Simulation summary

Formula & Symmetry & Case & measured & Method & Remark & Highest optical phonon frequency at Γ [cm^-1] \\
\hline
BaAu3Ga2 & P6/mmm & constrained to the BaPd3Ga2 lattice & - & DFT (PBEsol) & without LO-TO splitting & 233 \\
TiSi2-type RuAl2 & - & +0.5% equibiaxial strain in (100) & - & DFT (PBEsol) & without LO-TO splitting & 465 \\
tetragonal ZrO2 & - & -1% equibiaxial strain in (100) & unstrained ZrO2 (tetragonal, P42/nmc): highest zone-centre phonon = 648 cm⁻¹ (powder, Raman spectroscopy) & DFT (PBEsol) & without LO-TO splitting & 656 \\
NaLi2Zr3Rh3Sn3 & Imm2 & at 6 GPa & - & PET-MAD-S 1.6+D3(BJ) (machine-learned potential) & without LO-TO splitting & 395 \\
Co2PtNiAlSi & I212121 & -0.5% equibiaxial strain in (100) & - & DFT (PBEsol) & without LO-TO splitting & 440 \\
KPN2 & Fd-3m & - & - & MACE-MPA-0 (machine-learned potential) & without LO-TO splitting & 1227 \\
Zr2Au4ZnAl & P-3m1 & - & - & PET-OMat-S (machine-learned potential) & without LO-TO splitting & 260 \\
MgLaNS & P4/mmm & - & - & DFT-LDA & without LO-TO splitting & 305 \\
CuAl4 & R-3m & - & - & HSE06 hybrid DFT & without LO-TO splitting & 321 \\
K2ThBr6 & P-31m & - & - & rVV10 & without LO-TO splitting & 170 \\
graphite (C) & P63/mmc & uniaxial strain ∥ [1-100]: +1% & unstrained C (graphite, P63/mmc): highest zone-centre phonon = 1588 cm⁻¹ (E2u intralayer mode, IR active, infrared reflectance) & DFT-LDA & without LO-TO splitting & 1603 \\
Ga2AlNP2 & I-4m2 & uniaxial strain ∥ [001]: +1.5% & - & r2SCAN meta-GGA & without LO-TO splitting & 530 \\
Al3P2As & I-4m2 & +1.5% equibiaxial strain in (001) & - & GFN1-xTB (tight binding) & without LO-TO splitting & 394 \\
RbMg4P2As & P4/mmm & uniaxial strain ∥ [100]: +1.2% & - & HSE06 hybrid DFT & without LO-TO splitting & 355 \\
CsLuSSe & R3m & - & - & r2SCAN meta-GGA & without LO-TO splitting & 249 \\
Ruddlesden-Popper Sr2MnO4 & - & -1.2% equibiaxial strain in (100) & - & DFT (PBEsol) & not the ground state; without LO-TO splitting & 563 \\